Calculated properties

## SrTiCl₆ (R3̄, #148)
r²SCAN+rVV10 with independent particles and HSE06's gap, where absorption reaches 1 per μm results
remark: by direct transitions alone, 0.03 eV above the indirect gap
E(α = 1 μm⁻¹): 3.49 eV

## Pt3ZnAl5 (I-4m2)
r²SCAN+rVV10 results
mean atomic volume: 17 Å³ per atom

## SrMg2Au4 (I4/mmm)
r2SCAN results
ΔH_f: -0.7 eV atom⁻¹

## L12 HfAl₃ (Pm3̄m, #221)
r2SCAN results
ΔH_f: -0.4 eV atom⁻¹
experiment: HfAl3 (I4/mmm): formation enthalpy = -148 kJ/mol (powder, 300 K, high-temperature direct drop calorimetry)

## WO3 (P4/nmm)
HSE06 results
calculated minimum direct band gap: 1.76 eV
density: 6.94 g/cm3
energy relative to the most stable decomposition products: 8 meV per atom
experiment: WO3 (P21/c): smallest direct gap = 3.5 eV (direct optical gap, photoelectrochemical), density = 7.27 g/cm³

## Sc₃Ni₁₅Rh₅P₆ (R3m, #160)
PBEsol results
ΔH_f: -0.7 eV atom⁻¹

## NaScO₂ (Fd3̄m, #227)
r²SCAN+rVV10 results
density: 3.65 g/cm3
energy relative to the most stable decomposition products: 12 meV per atom
cohesive energy (E_coh): 5.91 eV atom⁻¹

## BaSrNH (R3m, #160)
r²SCAN+rVV10 results
density: 4.65 g/cm3
energy relative to the most stable decomposition products: 55 meV per atom
cohesive energy (E_coh): 3.54 eV atom⁻¹

## BaNdO(BO₃) (R32, #155)
r²SCAN, of the electrons alone, at long wavelengths results
index of refraction: 1.868
double refraction: 0.033

## BaMo₂N₄ (P6₃22, #182)
r2SCAN results
integrated solar absorptance A_sol of an optically flat surface: 55 %
luminous transmittance in daylight (200 nm film): 5 %
middle principal plasma frequency normalised by the highest: 1
reflectance R at λ = 555 nm: 21 %
localised surface plasmon Q factor (−ε_1/ε_2) for 555 nm light: 0.00
absolute reflectance anisotropy between polarizations at 555 nm: 37 points

## OsPb₂H₆ (Fm3̄m, #225)
r²SCAN+rVV10 results
ΔH_f: 0.1 eV atom⁻¹

## AuTi₅N₄ (R3̄m, #166)
r2SCAN results
density: 7.41 g/cm3
energy relative to the most stable decomposition products: 30 meV per atom
cohesive energy (E_coh): 6.25 eV atom⁻¹
DOS at E_F: 0.62 per eV per atom

## Li₈Pb₅ (I4/mmm, #139)
PBE results
ΔH_f: -0.3 eV atom⁻¹

## LaIrAs (I4₁md, #109)
PBEsol with the coupling to phonons results
Sommerfeld coefficient: 6.97 mJ/(mol K²)

## CaZnB₂ (R3m, #160)
r2SCAN results
ΔH_f: 0.0 eV atom⁻¹

## Ca6La6O3(BO3)7F3 (P-6)
r2SCAN results
mean atomic volume: 13 Å³ per atom

## C2HN3 (Cmc21)
PBEsol results
density: 3.24 g/cm3

## NiBi₆Br (C2/m, #12), NM calculation
r²SCAN+rVV10 results
ΔH_f: -0.1 eV atom⁻¹

## rhombohedral DyOF
r2SCAN results
density: 8.37 g/cm3
energy relative to the most stable decomposition products: -33 meV per atom
experiment: DyOF (phase not stated): density = 8.18 g/cm³

## KCuP (P6₃/mmc, #194)
r²SCAN+rVV10 results
magnetic moment per atom: 0.0 μB per atom

## Nb₂BeBP (P6̄m2, #187)
r2SCAN results
r2SCAN electron-phonon resistivity at 300 K in the lowest-resistivity direction: 28.09 uOhm cm
resistivity anisotropy ρ_max/ρ_min (r2SCAN): 1.09
r2SCAN electron-phonon resistivity at 77 K in the Ziman approximation: 2.43 uOhm cm
temperature coefficient of the phonon-limited resistivity at 300 K: 0.43 % per K
r2SCAN Drude scattering time τ at 300 K: 21.5 fs
plasma energy ħω_p (r2SCAN): 2.77 eV

## L21 YPd₂In, compare: structure
RPBE against the same structure results
RPBE energy relative to the lower-energy structure reported for its trial: 0.0 meV per atom

## Au₃NbSe₄ (P4̄3m, #215)
r2SCAN results
magnetic moment per atom: 0.0 μB per atom

## LiSrN (P-6m2)
r²SCAN+rVV10 results
calculated minimum direct band gap: 1.14 eV